Simulation summary

Zr3Au2Zn4, (001) film, about 14 Å thick ({10-11} on the underlying hexagonal axes) / HSE06 / density of states within about 0.2 eV of the Fermi energy 0.476 states/eV per atom
HfNbCSn (P63mc), (11-20) surface, 8.1 Å film / r2SCAN / density of states within about 0.2 eV of the Fermi energy 0.468 states/eV per atom
La₅Ir₂Sb (Fmmm, #69) / rev-vdW-DF2 / density of states within about 0.4 eV of the Fermi energy 0.870 states/eV per atom
ZnInNO (Pca21), (100) surface, 11.7 Å film / SOGGA (remark: doubtful: it includes the strain energy of another functional's geometry) / E_surf 1.16 J/m2
Ca₂Zn₃GaGe₄ (P4̄m2, #115), neutral C at an interstitial site, 30-atom simulation cell, with respect to the elemental phases / r2SCAN / formation energy 2.51 eV
Ta₄FeZn (P4/mcc, #124) / r2SCAN / density of states within about 0.4 eV of the Fermi energy 0.976 states/eV per atom
La₄AsTe₃(101̄0) slab (R3̄m, #166), t_film = 6.4 Å / r2SCAN / E_surf 0.96 J/m2
BaRh2Zn (R3m), (11-20) surface, 10.9 Å film / PBEsol / density of states within about 0.2 eV of the Fermi energy 1.077 states/eV per atom
Al₂Se₃(110) slab (Imm2, #44), t_film = 10.9 Å / BLYP (remark: doubtful: it includes the strain energy of another functional's geometry) / E_surf 0.25 J/m2
CoO(112̄0) slab (P6₃mc, #186), t_film = 8.6 Å / HSE06 (remark: not the ground state) / maximum atom-resolved spin moment 2.462 μ_B
MnCo₅Ga₄(101) slab (P4/mmm, #123), t_film = 11.1 Å / r2SCAN+rVV10 (remark: doubtful: the run may have ended in a false, metastable or unconverged electronic or spin state) / density of states within about 0.2 eV of the Fermi energy 0.488 states/eV per atom / spin polarisation of the electronic states near the Fermi level 13.90 %
Sr₂CuFeO₃S (P4/nmm, #129) / r2SCAN / density of states within about 0.4 eV of the Fermi energy 0.118 states/eV per atom / spin polarisation of the electronic states near the Fermi level -46.09 % / maximum atom-resolved spin moment 3.786 μ_B [observed: ordered moment 3.42 μB (for Fe, 1.5 K, neutron powder diffraction)]
SrCuGaSi2 (I-4m2), neutral Ga vacancy, 25-atom cell, from the pure elements / r2SCAN+D4 / formation energy 0.65 eV
Sc₃As₂Se (Immm, #71) / PET-OMat-S (machine-learned potential) / ΔEf -1.50 eV/atom
C40 CrSi2 (P6222), Pt substituting for Si, 1 in 18 / PBEsol (remark: doubtful: the moment doesn't fit the electron count, so bands are partly filled on this k-mesh) / net spin magnetic moment per cell 1.463 μ_B / maximum atom-resolved spin moment 0.196 μ_B
LaAgZn2 (Pnma) / PBEsol / density of states within about 0.4 eV of the Fermi energy 0.687 states/eV per atom
LaYbS₃ (Cmcm, #63) / r2SCAN (remark: doubtful: two programs disagree under PBEsol) / unit-cell parameter a 3.924 Å / b-axis length 12.65 Å / average nearest-neighbor distance ⟨dNN⟩ 2.696 Å / mean S–neighbor distance (2 nearest neighbors) 2.675 Å [observed: a = 3.924, b = 12.632, c = 9.514 Å (diffraction, on the paper's own axes)]
Y2Sc3GaN6 (C2/m), (100) surface, 6.9 Å film / PBEsol / electron affinity (EA) 2.36 eV
La₃Rh₂In₃ (P1̄, #2), neutral In monovacancy (3-fold site), 32-atom simulation cell, with respect to the elemental phases / vdW-DF2 (remark: doubtful: it includes the strain energy of another functional's geometry) / formation energy 0.78 eV
Sr2IrCdIn (Cm) / r2SCAN+SOC / density of states within about 0.4 eV of the Fermi energy 0.606 states/eV per atom
BaSrMgAs₂(100) slab (Cmc2₁, #36), t_film = 6.8 Å / r2SCAN / computed minimum direct energy gap 0.557 eV
Sc4As3Se (Pm-3m) / HSEsol / density of states within about 0.4 eV of the Fermi energy 0.189 states/eV per atom / GH 67.09 GPa / polycrystalline Young's modulus (Hill) 164.2 GPa / stiffness matrix element C11 225.8 GPa / stiffness matrix element C12 35.65 GPa / stiffness matrix element C44 52.97 GPa
Hf₂AgCu (P4mm, #99), neutral Hf monovacancy (next to 4 Ag, 2 Cu and 8 Hf), supercell of 32 atoms / r2SCAN / density of states within about 0.4 eV of the Fermi energy 0.569 states/eV per atom
Sr2P (R-3m), (10-11) surface, 11.2 Å film / PBEsol / workfunction 2.32 eV